PET-MAD-S 1.6 (machine-learned potential) run on rock-salt YS (space group Fm-3m) (remark: without LO-TO splitting) finished: highest Γ-point phonon frequency = 284 cm^-1
SevenNet-l3i5 (machine-learned potential) run on HfZrGe2O8 (space group P-42m) (remark: without LO-TO splitting) finished: highest Γ-point phonon frequency = 812 cm^-1
DFT (r2SCAN) run on Nb8 Ru3 Zn1 (space group P4/mmm) (remark: without LO-TO splitting) finished: highest Γ-point phonon frequency = 258 cm^-1
SevenNet-l3i5 (machine-learned potential) run on C1 Hf1 Si1 V1 (space group R3m) (remark: without LO-TO splitting) finished: highest Γ-point phonon frequency = 621 cm^-1
SevenNet-l3i5 (machine-learned potential) run on Cu6 Lu1 O8 (space group Fm3̄m) (remark: without LO-TO splitting) finished: highest Γ-point phonon frequency = 511 cm^-1
hybrid DFT (HSE06) run on Cu2 Ni1 Sn1 (space group P4/mmm), ε_[110] = -4.5%, uniaxial (remark: without LO-TO splitting) finished: highest Γ-point phonon frequency = 262 cm^-1
PET-OMat-S (machine-learned potential) run on Fe1 Ir2 Pd1 Ti2 Zn2 (space group P4̄m2) (remark: without LO-TO splitting) finished: highest Γ-point phonon frequency = 299 cm^-1
SevenNet-0 (machine-learned potential) run on RhNiTi2Al4 (space group Imm2) (remark: doubtful: it relaxed to a cell whose proportions differ from the given one's by over 8%; without LO-TO splitting) finished: highest Γ-point phonon frequency = 366 cm^-1
DFT (r2SCAN) run on Ge2 Pu1 (space group P6/mmm) (remark: not the ground state; doubtful: the cell isn't fully relaxed; without LO-TO splitting) finished: highest Γ-point phonon frequency = 215 cm^-1
DFT (PBEsol) run on Ag1 Au1 H6 Rb2 (space group I4/mmm) (remark: without LO-TO splitting) finished: highest Γ-point phonon frequency = 1797 cm^-1
PET-OMat-S (machine-learned potential) run on BiCuHf2N4 (space group Cmcm) (remark: without LO-TO splitting) finished: highest Γ-point phonon frequency = 793 cm^-1
PET-OMAD-S (machine-learned potential) run on Ca1 Ga1 Ir1 Ti1 (space group F4̄3m) (remark: without LO-TO splitting) finished: highest Γ-point phonon frequency = 270 cm^-1
PET-OMat-S (machine-learned potential) run on Cu8 W1 (space group I4/mmm) (remark: without LO-TO splitting) finished: highest Γ-point phonon frequency = 259 cm^-1
N12 run on Al1 Be1 Ir1 Ti1 (space group F4̄3m) (remark: without LO-TO splitting) finished: highest Γ-point phonon frequency = 531 cm^-1
DFT (r2SCAN) run on 21H-SiC (space group P3m1), under biaxial strain of +3% in the (0001) plane (remark: without LO-TO splitting) finished: highest Γ-point phonon frequency = 946 cm^-1; vs observed: unstrained SiC (3-layer polytype, F-43m): highest zone-centre phonon = 795 cm⁻¹ (Raman)
PET-OMat-S (machine-learned potential) run on Co1 Sb2 W1 (space group P6₃/mmc) (remark: without LO-TO splitting) finished: highest Γ-point phonon frequency = 225 cm^-1
PET-OMat-S (machine-learned potential) run on Heusler MnNi₂Sb (remark: without LO-TO splitting) finished: highest Γ-point phonon frequency = 195 cm^-1
DFT (PBEsol) run on C3 Ti2 W2 (space group R3̄m) (remark: without LO-TO splitting) finished: highest Γ-point phonon frequency = 711 cm^-1
GFN1-xTB (tight binding) run on Al5 As7 Ga1 In1 (space group R3m) (remark: without LO-TO splitting) finished: highest Γ-point phonon frequency = 372 cm^-1
DFT (r2SCAN) run on cubic perovskite BaZrO₃, under biaxial strain of -3% in the (110) plane (remark: without LO-TO splitting) finished: highest Γ-point phonon frequency = 593 cm^-1; vs observed: unstrained BaZrO3 (cubic perovskite, Pm-3m): highest zone-centre phonon = 520 cm⁻¹ (ceramic, IR spectroscopy)
r2SCAN+D3(BJ) run on C14H14B2N2O12Pt (space group P-1), at 6 GPa (remark: without LO-TO splitting) finished: highest Γ-point phonon frequency = 3589 cm^-1
PET-OMAD-S (machine-learned potential) run on Al2 B1 Ga1 In1 P5 (space group Cm) (remark: without LO-TO splitting) finished: highest Γ-point phonon frequency = 660 cm^-1
PET-MAD-S 1.6+D3(BJ) (machine-learned potential) run on C₅H₄N₂O₃S₂ (space group P1̄), pressurized to 1.5 GPa (remark: doubtful: it relaxed to a cell whose proportions differ from the given one's by over 8%; without LO-TO splitting) finished: highest Γ-point phonon frequency = 3534 cm^-1
SevenNet-0 (machine-learned potential) run on Ti2MnCoSb2 (space group R3m) (remark: without LO-TO splitting) finished: highest Γ-point phonon frequency = 217 cm^-1